r2SCAN predicts that Co2SrO4 in Pnma, #62 has a bulk modulus K of 195 GPa.

r2SCAN predicts that CaCoRuSi2 in I-4m2 has an average formation energy E_f for a vacancy set of 2.35 eV.

r2SCAN gives Sn3CeO8 in P2/c, #13 a bulk modulus K of 169 GPa.

PBEsol predicts that V2TiB4 in Immm, #71 has a bulk modulus K of 280 GPa.

r2SCAN+rVV10 gives MgPt3 in I4/mmm a magnetic moment of 0.00 μB/atom.

r2SCAN+rVV10 predicts that the (21-30) surface of Nb3V2Ge3C in P63/mcm has a work function Φ of 4.65 eV.

r2SCAN+rVV10 gives ZnCs2GeTe4 in I-42m, #121 a magnetic moment of 0.00 μB/atom.

r2SCAN predicts that TiMo3N3 in Pm-3m has an E_form of -0.80 eV per atom.

r2SCAN0 predicts that BaLi2SiS4 in I-42m, #121 has an average volume per atom of 21.9 Å³ per atom.

HSE06 predicts that AlNaGeO4 in I-4, #82 has an E_form of -2.31 eV per atom.

HSE06 gives La9Ba3O15N in Pm, #6 a calculated lowest direct bandgap of 3.15 eV and a calculated band-gap energy (incl. SOC) of 2.98 eV.

r2SCAN predicts that the AlHo2Ge2(1 2 1) surface in Immm, #71 has a work function Φ of 3.58 eV.

r2SCAN predicts that W2Fe2O9 in Cmmm, #65 has a ρ of 6.36 g/cm^3, an E_hull (compound itself excluded from the hull) of 97 meV/atom, an energy of cohesion of 5.89 eV per atom and a N(E_F) of 0.13 per eV per atom.

r2SCAN predicts that niobium indium carbide MAX phase in P63/mmc, #194 has a magnetic moment of 0.00 μB/atom.

OFR2 gives Ga3ZnNi3Ge in R-3m, #166 a magnetic moment of 0.00 μB/atom.

HSE06 gives Ni3V2O8 in P4332 a calculated lowest direct bandgap of 4.08 eV, a ρ of 4.83 g/cm^3 and an E_hull (compound itself excluded from the hull) of 14 meV/atom. As measured, Ni3V2O8 (Cmce) has a density of 4.86 g/cm³ (powder, X-ray density, X-ray and neutron diffraction). As measured, Ni3V2O8 (Kagome staircase, commensurate antiferromagnetic state, Cmce) has a band gap of 2.35 eV (single crystal, 1.6 K, optical absorption).

r2SCAN+rVV10 predicts that SbAs7O20 in P1, #1 has an elastic shear modulus of 51 GPa and a Young's modulus of 130 GPa.

r2SCAN+rVV10 gives Nd2Te5 in Cmcm, #63 (remark: 4f moments left out) a magnetic moment of 0.00 μB/atom.

r2SCAN gives the CaBAsO5(1 0 -2) surface in P21/c, #14 a valence band maximum below the vacuum level of 7.10 eV.

r2SCAN predicts that Sn3TiGe4O12 in P-1, #2 has an average volume per atom of 15.2 Å³ per atom.

r2SCAN gives Pd2NiB in Pnma, #62 a magnetic moment of 0.00 μB/atom.

r2SCAN gives YSiTe3 in R-3 a bulk modulus K of 16 GPa.

the study of doping limits (r2SCAN, against HSE06's band edges) predicts that AlIn3As4 in P-43m, #215 has a Fermi-level limit for hole doping, measured upward from the top of the valence band of -0.36 eV and an n-type pinning energy below the CBM of -0.88 eV.

r2SCAN gives Ga15Ir16Os16Ti16Ge in I-42m, #121 a magnetic moment of 0.00 μB/atom.

r2SCAN+rVV10 predicts that LuTbBr3 in Pbam, #55 (remark: 4f moments left out) has a magnetic moment of 0.00 μB/atom.

HSE06 predicts that PtZn2O4 in Cmm2, #35 has a calculated band gap of 2.62 eV.

r2SCAN predicts that Mn8CoNi3Al4 in P-43m has an elastic shear modulus of 55 GPa and a Young's modulus of 141 GPa.

HSE06 gives Ti2GeO6 in Ibam, #72 a calculated lowest direct bandgap of 5.62 eV, a calculated band-gap energy (incl. SOC) of 5.62 eV, a ρ of 2.48 g/cm^3 and an E_hull (compound itself excluded from the hull) of 52 meV/atom.

HSE06 predicts that Bi2Sr4O in I4/mmm, #139 has a calculated lowest direct bandgap of 1.72 eV.

an optimally tuned hybrid with spin-orbit coupling predicts that rocksalt strontium telluride has a calculated band gap of 2.84 eV. In experiments on it, the smallest direct gap is 3.6 eV (optical spectroscopy).

r2SCAN gives Ni12Ti3Sc in Im-3m, #229 a calculated band gap of 0.00 eV.

r2SCAN+rVV10 gives Ta9S16 in P-3m1, #164 a magnetic moment of 0.00 μB/atom.